Simulation summary

crystal  space group  system  observed  functional  remark  result
CaO2  #139  at 12 GPa  -  HSE06  -  volume 10.9 Å³/atom
AlNF  #12  -  -  AFQMC  -  cohesive energy 4.173 eV/atom
N  #12  at 0.5 GPa  -  GLLB-SC  doubtful: the differences between the cells may be largely numerical noise or rounding  mean electron mass 2.33 m_e
Sn3Zr2SSe9  #156  +1.5% uniaxial strain along [11-20]  -  HSE06+D3  -  theoretical band gap 0.94 eV
InSbSTe2  #8  -  -  HSE06  doubtful: it includes the strain energy of another functional's geometry  energy of formation 0.07 eV/atom
Ta5Al  #12  at 9 GPa  -  r²SCAN  -  density of states within about 0.2 eV of the Fermi level 0.706 states/eV per atom
Zn3GeS2Se2  Cmmm  -  -  r²SCAN  -  density of states within about 0.2 eV of the Fermi level 0.097 states/eV per atom
YNiAu4  #216  -  -  SevenNet-l3i5 (machine-learned potential)  -  lowest optical phonon at the zone centre (negative if imaginary) -86.83 cm⁻¹
hexagonal Mn3Ge  P63/mmc  -  ordered moment 2.4 μB (D0_19, for Mn, 77 K, composition Mn3.4Ge)  r²SCAN  -  density of states within about 0.2 eV of the Fermi level 0.724 states/eV per atom; largest spin moment on one atom 3.513 μB
Ca3LaRh4Sn8  #8  at 3 GPa  -  HSE06  -  density of states within about 0.4 eV of the Fermi level 0.283 states/eV per atom
Gd4SnPTe2  Imma  C2/m order with 46% unlike pairs  -  r²SCAN  -  theoretical band gap 0.00 eV
Hf4CN  I-4m2  -  -  N12  -  volume 15.5 Å³/atom
CoNiV2As4  P-3m1  -  -  RPA@r²SCAN  -  energy of formation -0.35 eV/atom
Co3In2B2  Cmmm  -  -  r²SCAN  -  net moment 0.42 μB/atom
PuRh3  #221  -  -  r²SCAN  -  lowest optical phonon at the zone centre (negative if imaginary) 133.1 cm⁻¹
SrCaZn2Cl8  #82  -  -  PET-OMat-S (machine-learned potential)  -  energy of formation -1.96 eV/atom
Ag3GeF7  #160  -  -  LDA  doubtful: it includes the strain energy of another functional's geometry  energy of formation -1.68 eV/atom
Ni5Sn  #65  -  -  PET-OMat-S (machine-learned potential)  -  bulk modulus 176 GPa
Sc2VPO8  #119  -  -  r²SCAN  -  volume 11.2 Å³/atom
Cu3Ga  #221  -  -  MACE-MPA-0 (machine-learned potential)  -  bulk modulus 123 GPa
MoSn4S8Se2  P3m1  -  -  r²SCAN+rVV10  -  density 4.826 g/cm³; mean distance to the nearest neighbour 2.558 Å; lattice constant a 3.619 Å; lattice constant c 29.90 Å; mean distance from the Mo site to its 6 nearest neighbours 2.539 Å
HgPbSe  #129  -  -  PBEsol  -  volume 27.5 Å³/atom
Rb2TeO2F4  #87  -0.75% uniaxial strain along [100]  -  HSE06  -  volume 20.0 Å³/atom
CuGaSnSe4  #82  -1% biaxial strain in the (001) plane  -  PBEsol  -  volume 24.1 Å³/atom
SnGeBi4Se8  -  2D slab, +2% biaxial strain in its plane  -  rev-vdW-DF2  -  theoretical band gap 0.00 eV
Zr3WN6  Cmc21  -  -  PET-OMAD-S (machine-learned potential)  -  shear modulus (Hill average) 82.57 GPa; Young's modulus (Hill average) 215.8 GPa; Poisson's ratio (Hill average) 0.307; longitudinal speed of sound in a polycrystal 6.340 km/s; transverse speed of sound in a polycrystal 3.347 km/s; elastic Debye temperature 483.9 K
Heusler Co2FeIn  -  -  volume 11.67 Å³/atom (diffraction)  r²SCAN  -  volume 13.1 Å³/atom
Mo4Co3Pt3  #156  -  -  MACE-MPA-0 (machine-learned potential)  -  lowest optical phonon at the zone centre (negative if imaginary) -54.63 cm⁻¹
InAuAs2  #12  -0.8% biaxial strain in the (001) plane  -  PBEsol  -  density of states within about 0.2 eV of the Fermi level 0.238 states/eV per atom; mean Fermi velocity 9.331 10⁵ m/s; energy relative to the unstrained cell 1.159 meV/atom; mean in-plane stress, positive in tension -0.956 GPa
Bi2TeO6  Aea2  -  -  MACE-MPA-0+D3(BJ) (machine-learned potential)  -  energy of formation -1.43 eV/atom
Ag5FCl4  I4/mmm  -1.2% biaxial strain in the (001) plane  -  PET-OMAD-S (machine-learned potential)  -  volume 20.2 Å³/atom
CaFeSi2  #63  -  -  PET-OMat-S (machine-learned potential)  -  volume 17.1 Å³/atom